DFT results

## Hf₂InN (#166), +2% uniaxial strain along [11-20]
r²SCAN results
V/N: 17 Å³ per atom

## WRu₃ (#221)
GAM results
V/N: 14 Å³ per atom

## Ba₃SiS₄O (#160), at 0.5 GPa
PBEsol+D3 results
V/N: 27 Å³ per atom

## CoPt₅ (#123)
r²SCAN results
remark: doubtful
V/N: 15 Å³ per atom

## Cs₂Cu₂Cd₂Se₃S (#8), +2.25% uniaxial strain along [100]
HSE results
V/N: 31 Å³ per atom

## SrAg2GeS4 (Pmn21), +1.5% biaxial strain in the (100) plane
r²SCAN results
V/N: 24 Å³ per atom

## brownmillerite Sr₂Fe₂O₅ (#57), +1.6% uniaxial strain along [010]
GGA-PBEsol results
V/N: 13 Å³ per atom
experiment: unstrained Sr2Fe2O5 (Ima2): volume 13.57 Å³/atom (diffraction)

## CsLiZnTe₂ (#119)
r²SCAN results
V/N: 32 Å³ per atom

## SiO₂ (#141), started as anatase
SCAN+rVV10 results
V/N: 8 Å³ per atom
experiment: SiO2 (P3221): volume 12.56 Å³/atom (diffraction)

## C₄H₁₆Cl₆N₂Pt (#71)
r2SCAN+D3(BJ) results
V/N: 13 Å³ per atom

## Co₅Ni₃Ru₂ (#38)
SevenNet-0 (machine-learned potential) results
V/N: 11 Å³ per atom

## Au7Ge (Fm-3m)
sX-LDA results
V/N: 17 Å³ per atom

## Ti₈Ru (#139), at 12 GPa
PET-OMAD-S (machine-learned potential) results
V/N: 14 Å³ per atom

## Pt₂Ni₂Ge₃Si (#6)
GGA-PBEsol results
V/N: 14 Å³ per atom

## Mn₂Nb₂Cr₃Ru (#47)
MACE-MPA-0 (machine-learned potential) results
V/N: 14 Å³ per atom

## W₂RuNi₂Si₄ (#156)
DFT-LDA results
V/N: 14 Å³ per atom

## Ti3InN (Pm-3m), -0.8% uniaxial strain along [001]
GGA-PBEsol results
V/N: 14 Å³ per atom

## hexagonal-diamond Ge (#194)
AM05 results
V/N: 23 Å³ per atom
experiment: Ge (Fd-3m): volume 22.64 Å³/atom (298 K, diffraction)

## RhSnTe (P21/c)
HSE results
V/N: 22 Å³ per atom

## Zr₂O (#164)
DFT-LDA results
V/N: 15 Å³ per atom

## Ga₃B₃As₄Sb₂ (#156)
GGA-PBEsol results
V/N: 20 Å³ per atom

## W (Fm-3m)
GFN1-xTB (tight binding) results
V/N: 17 Å³ per atom
experiment: W (Im-3m): volume 15.85 Å³/atom (298 K, diffraction)

## AuPd₂CuSn₂ (#156), -0.5% uniaxial strain along [1-100]
r²SCAN results
V/N: 17 Å³ per atom

## La₂CoPt₃Ge₄ (#115), spins alternating (100) planes
GGA-PBEsol results
V/N: 19 Å³ per atom

## Zr₈Rh₂FeNi (#90), -1.5% biaxial strain in the (001) plane
r²SCAN results
V/N: 19 Å³ per atom

## V₂Ti₃Si₄ (#14)
GGA-PBEsol results
V/N: 14 Å³ per atom

## In₃AlP₃As (#6)
GGA-PBEsol results
V/N: 25 Å³ per atom

## ZrCu₄Mg (#216)
GGA-PBEsol results
V/N: 14 Å³ per atom

## PbZrO₃ (#148)
GGA-PBEsol results
V/N: 16 Å³ per atom
experiment: PbZrO3 (Pbam): volume 14.25 Å³/atom (300 K, diffraction)

## CeLaCd₃Pb₃ (#115), -1.2% biaxial strain in the (100) plane
r²SCAN results
V/N: 27 Å³ per atom

## MoTiS2Se2 (P-6m2)
rev-vdW-DF2 results
V/N: 20 Å³ per atom

## CSe₂ (#62), at 8 GPa
r2SCAN+D3(BJ) results
V/N: 20 Å³ per atom